Calculated properties

formula  symmetry  case  theory  remark  highest phonon wavenumber at q = 0 (without LO–TO splitting) [1/cm]  lab value
rock-salt zirconium nitride  Fm-3m, #225  -  LDA  without LO-TO splitting  513  -
MoSSe  P-6m2, #187  (0001) in-plane biaxial strain of -1%  LDA  without LO-TO splitting  469  MoSSe (Janus 2H-type monolayer, P3m1): highest zone-centre phonon = 441 cm⁻¹ (monolayer, 298 K, Raman)